DFT results

[PBE] Ni4GeSi3 (P21): avg. NN distance at the Ni site (13 neighbors) = 2.621 Å
[PBEsol] orthorhombic CsCu2Cl3 (Cmcm): volume = 25.5 Å³ per atom; vs observed: volume 26.35 Å³/atom (diffraction)
[PBE+D3(BJ)] orthorhombic InB5N6 (Amm2): mass density = 3.366 g/cm3, average nearest-neighbor distance = 1.497 Å, lattice constant a = 6.591 Å, cell length b = 2.626 Å, c-axis lattice parameter = 14.42 Å, avg. NN distance at the In site (3 neighbors) = 1.895 Å
[r²SCAN+rVV10] V2SiN2S2 (P-6m2), -0.8% biaxial strain in the (0001) plane: E_strained − E_unstrained = 2.550 meV atom⁻¹, mean in-plane normal stress in the tension-positive convention = -4.403 GPa